Simulation summary

At the r2SCAN level, Mg3ZnS2Te2 in C2 shows a volume of 26.7 Å³ per atom.
At the TM level, ScGaN2 in R-3m (ε_[0001] = +1%, uniaxial) shows a volume of 10.5 Å³ per atom.
According to MACE-MPA-0 (machine-learned potential), MoGaB4 in P6/mmm has a lowest optical phonon at the zone centre (negative if imaginary) of 54.41 cm⁻¹.
At the RPA@r2SCAN level, Sc2RuPd in Fm-3m shows an energy of formation of -0.79 eV per atom.
According to r2SCAN+SOC, Cd4HgZnSe6 in P3m1 has a volume of 27.9 Å³ per atom.
According to vdW-DF2, Ca2PdSe in R-3m has a volume of 27.7 Å³ per atom.
At the r2SCAN level, SnHfO3 in R3m (-3% biaxial strain in the (0001) plane) shows an energy relative to the unstrained cell of 25.18 meV/atom and a mean in-plane stress, positive in tension of -9.501 GPa.
According to r2SCAN+rVV10, NiAuSn2 in P-3m1 has a density of states within about 0.4 eV of the Fermi level of 0.423 states/eV per atom and an energy of mixing from AuSn and NiSn in the P63/mmc structure of -30.97 meV/atom.
At the BEEF-vdW level, Ba2N2Cl in C2/c shows a calculated band gap of 0.00 eV.
At the PBEsol level, VNb3 in Fm-3m shows a resistivity at 300 K of 23.1 μΩ cm.
At the BEEF-vdW level, NiAlH6 in R-3 (remark: doubtful: it relaxed to a cell whose proportions differ from the given one's by over 8%) shows an energy of formation of 0.21 eV per atom.
According to WC, ScIn2BN4 in C2/m has a calculated band gap of 0.36 eV.
At the PBEsol level, Sr2Rh2GeSi in P4mm shows a resistivity times mean free path, ρλ (in the basal plane) of 22.83 10⁻¹⁶ Ω m², a resistivity times mean free path, ρλ (along c) of 15.05 10⁻¹⁶ Ω m², a Poisson's ratio (Hill average) of 0.174, a longitudinal speed of sound in a polycrystal of 3.733 km/s, a transverse speed of sound in a polycrystal of 2.344 km/s and an elastic Debye temperature of 268.1 K.
According to WC, Ni3MgC in Pm-3m has a density of states within about 0.4 eV of the Fermi level of 0.726 states/eV per atom.
At the AM05 level, MgZn2In2O6 in R3m (+2% equibiaxial strain in (11-20)) shows a calculated band gap of 1.02 eV.
At the PET-OMAD-S+D3(BJ) (machine-learned potential) level, 2H-WSe2 in P63/mmc shows a volume of 18.8 Å³ per atom. Experiment gives it a volume of 20.26 Å³/atom (diffraction).